Computed values

- Al₂Ga₂Ag₃CuTe₈ (space group C2): PET-OMAD-S (machine-learned potential) V/N 29.3 Å³ per atom
- FeRuPd6Ni4 (space group C2/m): HSE12 V/N 14.0 Å³ per atom
- AuCu₃Co₃Sc₂ (space group Cm): MACE-MPA-0 (machine-learned potential) V/N 14.1 Å³ per atom
- Ir₅Ti₄Sc (space group P4/mmm): r2SCAN V/N 15.2 Å³ per atom
- AgSr₂ (space group Pnma): r2SCAN+SOC V/N 38.4 Å³ per atom
- ScIn4N5 (space group I4/m): r2SCAN V/N 12.5 Å³ per atom
- Ga3Al2P3Sb2 (space group Cm): r2SCAN V/N 23.7 Å³ per atom
- Ba2Au3 (space group R-3m): PBEsol V/N 30.4 Å³ per atom
- IrLaCa₂ (space group Pnma): r2SCAN V/N 30.8 Å³ per atom
- Ni₂Y₂Te (space group P6̄m2): r2SCAN+rVV10 V/N 21.9 Å³ per atom
- Ru (space group R3̄m): OFR2 V/N 13.4 Å³ per atom [expt.: Ru (P63/mmc): volume = 13.55 Å³/atom (diffraction)]
- alpha-MoB: PBEsol V/N 10.2 Å³ per atom [expt.: volume = 10.23 Å³/atom (diffraction)]
- TaB (space group P2₁/m): r2SCAN V/N 11.3 Å³ per atom [expt.: TaB (Cmcm): volume = 11.21 Å³/atom (diffraction)]
- TiMo2NbTe7Se (space group Pm): rev-vdW-DF2 V/N 25.3 Å³ per atom
- CaZnSe2 (space group Cmmm): PET-OMAD-S (machine-learned potential) V/N 29.5 Å³ per atom
- Pb₈Se₅STe₂ (space group F222): HSE06 V/N 30.3 Å³ per atom
- CaBSi (space group P-6m2): r2SCAN V/N 15.9 Å³ per atom
- IrCo₃Ti₄Ge₄ (space group Pm): r2SCAN V/N 14.0 Å³ per atom
- Cd2Al3InO8 (space group R-3m): MACE-MPA-0 (machine-learned potential) V/N 11.6 Å³ per atom
- V₄Li₂Na₂SeS₇ (space group Cm): MACE-MPA-0 (machine-learned potential) V/N 16.4 Å³ per atom
- Mg4PdBi (space group C2/c): r2SCAN V/N 22.9 Å³ per atom
- AgH₃NBr (space group P2₁/m): r2SCAN V/N 14.1 Å³ per atom [expt.: volume = 13.75 Å³/atom (100 K, diffraction)]
- Hf₃N₄ (space group C2/m): HSE06 V/N 13.1 Å³ per atom [expt.: Hf3N4 (I-43d): volume = 10.75 Å³/atom (diffraction)]
- Ag₂Mg₅Ca (space group Immm): r2SCAN V/N 23.0 Å³ per atom